Q: What does r2SCAN+D3(BJ) give for trigonal VPt₃Se₄Te₄ in #156 (non-spin-polarized)?
A: The lattice constant a is 3.796 Å, the calculated density is 8.764 g/cm³ and the average nearest-neighbor distance is 2.600 Å.

Q: What does r2SCAN give for orthorhombic Ba₅Bi₄ in #64?
A: The lattice constant a is 18.18 Å, the lattice constant b is 9.262 Å, the unit-cell edge length c is 9.304 Å, the calculated density is 6.456 g/cm³, the average nearest-neighbor distance is 3.457 Å and the shortest bond length from Bi to its first coordination sphere is 3.078 Å.

Q: What does PBEsol give for Ti3VFe4 in P4/mmm?
A: The lattice constant a is 2.899 Å, the unit-cell edge length c is 11.60 Å, the calculated density is 7.116 g/cm³ and the average nearest-neighbor distance is 2.498 Å.

Q: What does r2SCAN give for monoclinic Zr₄HfAlN₆ in #12 (+1% equibiaxial strain in (001))?
A: The lattice constant a is 12.49 Å, the lattice constant b is 3.292 Å, the unit-cell edge length c is 8.013 Å, the calculated density is 6.950 g/cm³, the average nearest-neighbor distance is 2.052 Å and the shortest bond length from Zr to its first coordination sphere is 2.051 Å.

Q: What does r2SCAN give for triclinic CuAgAl₂S₂Te₂ in #1 (67% unlike-species pairs, P1 ordering)?
A: The lattice constant a is 5.806 Å, the lattice constant b is 5.846 Å, the unit-cell edge length c is 6.868 Å, the calculated density is 4.727 g/cm³ and the average nearest-neighbor distance is 2.402 Å.

Task: estimate the r2SCAN result for triclinic Fe₉O₁₀ in #2 (remark: not the ground state).
Answer: lattice constant a 5.123 Å, lattice constant b 6.014 Å, unit-cell edge length c 6.770 Å, calculated density 5.789 g/cm³ and average nearest-neighbor distance 2.035 Å

Q: What does r2SCAN give for Lu2ScCuO6 in P-1?
A: The lattice constant a is 3.363 Å, the lattice constant b is 5.259 Å, the unit-cell edge length c is 6.831 Å, the calculated density is 7.784 g/cm³ and the average nearest-neighbor distance is 2.001 Å.

Q: What does r2SCAN give for tetragonal Ba₂CuNi₃P₈ in #115 (uniaxial strain ε = -1.2% along [110])?
A: The lattice constant a is 6.519 Å, the unit-cell edge length c is 5.837 Å, the calculated density is 5.101 g/cm³, the average nearest-neighbor distance is 2.362 Å, the shortest bond length from Cu to its first coordination sphere is 2.289 Å and the longest Cu bond length in the first coordination shell is 2.289 Å.

Task: estimate the r2SCAN result for tetragonal Ag₂Cu₂O₃ in #141 (at 9 GPa).
Answer: lattice constant a 5.700 Å, unit-cell edge length c 10.70 Å, calculated density 7.470 g/cm³, average nearest-neighbor distance 1.932 Å, shortest bond length from O to its first coordination sphere 1.872 Å and longest O bond length in the first coordination shell 2.040 Å
In the lab, Ag2Cu2O3 (I41/amd) at ambient pressure shows a = 5.898, c = 10.714 Å (single crystal, single-crystal X-ray diffraction).

Q: What does HSE06 give for rhombohedral MgCd₂Zn₄Te₇ in #160 (at 2 GPa)?
A: The lattice constant a is 4.387 Å, the unit-cell edge length c is 75.81 Å, the calculated density is 5.535 g/cm³, the average nearest-neighbor distance is 2.659 Å, the shortest bond length from Te to its first coordination sphere is 2.624 Å and the longest Te bond length in the first coordination shell is 2.788 Å.

Task: estimate the r2SCAN+D3(BJ) result for C10H10Cl4N2Pt in C2/m (at 1 GPa).
Answer: lattice constant a 9.923 Å, lattice constant b 11.55 Å, unit-cell edge length c 6.666 Å, calculated density 2.788 g/cm³, average nearest-neighbor distance 1.322 Å and shortest bond length from Cl to its first coordination sphere 2.302 Å
As measured, C10H10Cl4N2Pt (C2/m) has b = 11.695 Å (single crystal, 173 K, single-crystal X-ray diffraction, on the paper's own axes).

Task: estimate the r2SCAN result for orthorhombic TaAu in #67.
Answer: lattice constant a 3.828 Å, lattice constant b 4.251 Å, unit-cell edge length c 8.670 Å, calculated density 17.79 g/cm³ and average nearest-neighbor distance 2.837 Å

Task: estimate the r2SCAN+rVV10 result for monoclinic Sn₄PtS₁₀ in #12.
Answer: lattice constant a 31.41 Å, lattice constant b 3.640 Å, unit-cell edge length c 5.853 Å, calculated density 4.916 g/cm³, average nearest-neighbor distance 2.506 Å and lattice angle β of the conventional cell 90.42 °

Q: What does r2SCAN give for Fe4Rh5Zn in P4/mmm?
A: The lattice constant a is 2.995 Å, the unit-cell edge length c is 14.93 Å, the calculated density is 9.958 g/cm³ and the average nearest-neighbor distance is 2.573 Å.

Task: estimate the r2SCAN+D3(BJ) result for trigonal NbMo₃Se₇Te in #156 (+2% equibiaxial strain in (0001)).
Answer: lattice constant a 3.438 Å, unit-cell edge length c 25.85 Å, calculated density 6.659 g/cm³, average nearest-neighbor distance 2.576 Å, shortest bond length from Te to its first coordination sphere 2.715 Å and longest Te bond length in the first coordination shell 2.715 Å

Task: estimate the r2SCAN result for monoclinic ordered Pd₄Te₀.₅Se₀.₅ in #5 (-1% equibiaxial strain in (001)).
Answer: lattice constant a 9.692 Å, lattice constant b 4.864 Å, unit-cell edge length c 8.129 Å, calculated density 10.94 g/cm³, average nearest-neighbor distance 2.575 Å and shortest bond length from Se to its first coordination sphere 2.383 Å

Task: estimate the r2SCAN result for Ga5N2P2As in Imm2 (+1% uniaxial strain along [010]).
Answer: lattice constant a 3.651 Å, lattice constant b 3.689 Å, unit-cell edge length c 24.84 Å, calculated density 5.098 g/cm³, average nearest-neighbor distance 2.191 Å and shortest bond length from P to its first coordination sphere 2.312 Å

Task: estimate the r2SCAN+rVV10 result for monoclinic RuSe₄ in #12.
Answer: lattice constant a 11.77 Å, lattice constant b 3.790 Å, unit-cell edge length c 4.891 Å, calculated density 6.519 g/cm³, average nearest-neighbor distance 2.427 Å and lattice angle β of the conventional cell 103.1 °

Q: What does r2SCAN give for Sc2Zn in I4/mmm?
A: The lattice constant a is 3.295 Å, the unit-cell edge length c is 11.56 Å, the calculated density is 4.109 g/cm³ and the average nearest-neighbor distance is 2.872 Å.

Q: What does HSE06 give for hexagonal CsY₂TlTe₄ in #187 (+1.2% equibiaxial strain in (0001))?
A: The lattice constant a is 4.532 Å, the unit-cell edge length c is 16.96 Å, the calculated density is 5.644 g/cm³, the average nearest-neighbor distance is 3.250 Å, the shortest bond length from Tl to its first coordination sphere is 3.519 Å and the longest Tl bond length in the first coordination shell is 3.519 Å.

Task: estimate the HSE06 result for orthorhombic Ag₂CdSiSe₂Te₂ in #42.
Answer: lattice constant a 8.481 Å, lattice constant b 8.747 Å, unit-cell edge length c 12.39 Å, calculated density 5.560 g/cm³, average nearest-neighbor distance 2.502 Å and shortest bond length from Se to its first coordination sphere 2.301 Å

Q: What does r2SCAN give for Sc8In2AlGa in Imm2 (+1.5% biaxial strain in the (100) plane)?
A: The lattice constant a is 4.891 Å, the lattice constant b is 12.64 Å, the unit-cell edge length c is 8.688 Å, the calculated density is 4.243 g/cm³, the average nearest-neighbor distance is 2.927 Å and the shortest bond length from Al to its first coordination sphere is 2.890 Å.

Q: What does r2SCAN+D3(BJ) give for monoclinic C₆H₃Cl₂NO₂ in #11 (at 2 GPa)?
A: The lattice constant a is 3.593 Å, the lattice constant b is 13.22 Å, the unit-cell edge length c is 6.607 Å, the calculated density is 2.046 g/cm³, the average nearest-neighbor distance is 1.267 Å and the shortest bond length from O to its first coordination sphere is 1.226 Å.
In the lab, C6H3Cl2NO2 (P21/m) shows a = 3.812, b = 13.645, c = 6.898 Å (single crystal, 100 K, single-crystal X-ray diffraction, on the paper's own axes).

Q: What does r2SCAN give for orthorhombic Zr₄Ti₂BSb₂ in #38 (+1% equibiaxial strain in (100))?
A: The lattice constant a is 3.723 Å, the lattice constant b is 12.80 Å, the unit-cell edge length c is 7.381 Å, the calculated density is 6.749 g/cm³, the average nearest-neighbor distance is 2.693 Å and the shortest bond length from Zr to its first coordination sphere is 2.561 Å.